{"compound": "SnSbO2Cl", "space_group": "I4mm", "method": "HSE06+D3", "cell volume per atom [Å³ per atom]": 16.9}
{"compound": "anti-CdI2-type ditantalum carbide", "method": "r2SCAN", "cell volume per atom [Å³ per atom]": 13.8, "lab value": "volume = 13.77 Å³/atom (293 K, diffraction)"}
{"compound": "Cd2SiS4", "space_group": "I-42m", "method": "HSE06", "cell volume per atom [Å³ per atom]": 25.0}
{"compound": "SmSbTe", "space_group": "P4/nmm", "method": "r2SCAN", "cell volume per atom [Å³ per atom]": 29.4}
{"compound": "AlMn6LuGe5", "space_group": "P6mm", "method": "r2SCAN", "cell volume per atom [Å³ per atom]": 14.5}
{"compound": "Zn2MgSe3", "space_group": "Cmc2_1", "method": "r²SCAN+rVV10", "cell volume per atom [Å³ per atom]": 23.6}
{"compound": "Au2CuAsTe4", "space_group": "I-42m", "method": "r²SCAN+rVV10", "cell volume per atom [Å³ per atom]": 28.8}
{"compound": "ordered ZnTe0.25S0.75", "space_group": "Pmn2_1", "method": "HSEsol", "cell volume per atom [Å³ per atom]": 21.2}
{"compound": "Ti4Sr3RaO12", "space_group": "P4/mmm", "method": "r²SCANh", "cell volume per atom [Å³ per atom]": 12.2}
{"compound": "TiSnB2O6", "space_group": "R-3", "method": "r2SCAN", "cell volume per atom [Å³ per atom]": 11.1}
{"compound": "Sm3Ge2Si2", "space_group": "Immm", "method": "r2SCAN", "cell volume per atom [Å³ per atom]": 22.2}
{"compound": "GaCo4AgSe8", "space_group": "F-43m", "method": "r2SCAN", "cell volume per atom [Å³ per atom]": 19.0}
{"compound": "Y11Tm5O24", "space_group": "P1", "method": "r2SCAN", "cell volume per atom [Å³ per atom]": 14.6}
{"compound": "Ti3PbC2", "space_group": "P63/mmc", "method": "r2SCAN", "cell volume per atom [Å³ per atom]": 13.7}
{"compound": "Y5Al", "space_group": "C2/m", "method": "r²SCAN+rVV10", "cell volume per atom [Å³ per atom]": 30.0}
{"compound": "Ba2CaTeO6", "space_group": "Fm-3m", "method": "r2SCAN", "cell volume per atom [Å³ per atom]": 14.9}
{"compound": "AsN9", "space_group": "P2_1/c", "method": "HSE06+D3", "cell volume per atom [Å³ per atom]": 14.4}
{"compound": "rocksalt gallium mononitride", "method": "r2SCAN", "cell volume per atom [Å³ per atom]": 9.4, "lab value": "GaN (P63mc): volume = 11.52 Å³/atom (diffraction)"}
{"compound": "Zn3AgSc4", "space_group": "R-3m", "method": "r2SCAN", "cell volume per atom [Å³ per atom]": 18.9}
{"compound": "Ba5Bi2O2", "space_group": "P4/mmm", "method": "HSEsol", "cell volume per atom [Å³ per atom]": 33.1}
{"compound": "ordered CdTe0.125Se0.875", "space_group": "F-43m", "method": "HSE06", "cell volume per atom [Å³ per atom]": 29.7}
{"compound": "LaZnPO", "space_group": "P4/nmm", "method": "r2SCAN", "cell volume per atom [Å³ per atom]": 18.1}
{"compound": "Sc4Sb3Se", "space_group": "Cmmm", "method": "r²SCAN+rVV10", "cell volume per atom [Å³ per atom]": 23.9}
{"compound": "Zr2O(AsO4)2", "space_group": "C2/m", "method": "r2SCAN", "cell volume per atom [Å³ per atom]": 14.3}